DFT results

formula	symmetry	system	experiment	functional	remark	result
sylvanite AuAgTe₄	-	-	-	BEEF-vdW	-	isotropic shear modulus 15.3 GPa; isotropic Young's modulus 38.4 GPa; isotropic Poisson's ratio 0.256; elastic constant C11 48.2 GPa; elastic constant C12 19.4 GPa; elastic constant C13 18.6 GPa
chalcopyrite cadmium silicon arsenide	-	based on the r2SCAN crystal structure	band gap = 1.6 eV (chalcopyrite, 298 K)	DD-RSH-CAM with spin-orbit coupling	-	calculated least direct gap 1.46 eV
spinel cobalt(II,III) oxide	-	-	volume = 9.43 Å³/atom (296 K, diffraction)	HSE06+D3	D3 may have made this false	volume 9.2 Å³/atom
sodium iridate	C2/m	-	-	DFT-LDA	the same as without the splitting, since it is a metal in LDA	highest phonon at Γ with LO-TO splitting 544 cm⁻¹
rock-salt chromium nitride	Fm3̄m	-	a = 4.14 Å (X-ray diffraction)	r2SCAN meta-GGA	-	lattice constant a 4.143 Å
GdCd₄O₁₀B₃	Cm	based on the r2SCAN crystal structure	-	LC-ωPBE	-	calculated least direct gap 9.29 eV
thallium tantalum sulfide (Tl₃TaS₄)	I4̄3m	-	-	HSE06 hybrid DFT	-	formation energy -0.76 eV/atom
geikielite (magnesium titanate)	R3̄	-	a = 5.054, c = 13.898 Å (diffraction)	RPBE	-	lattice constant a 5.139 Å; lattice constant c 14.202 Å
hexagonal lutetium manganite	P6₃cm	-	-	r2SCAN meta-GGA	-	bulk modulus 177 GPa
SnSr₂S₃F₂	Pnma	-	SnSr2S3F2 (orthorhombic): band gap = 3.06 eV	PBE0	-	calculated band gap 3.99 eV
ScF3	Pm-3m	-	-	SCAN	-	elastic constant C33 275 GPa; elastic constant C44 19.3 GPa; elastic constant C66 19.3 GPa
chalcopyrite ZnSiAs2	I-42d	-	refractive index = 3.1 (experimental value quoted from a compilation)	r2SCAN meta-GGA	of the electrons alone, at long wavelengths	refractive index 3.32; birefringence 0.0337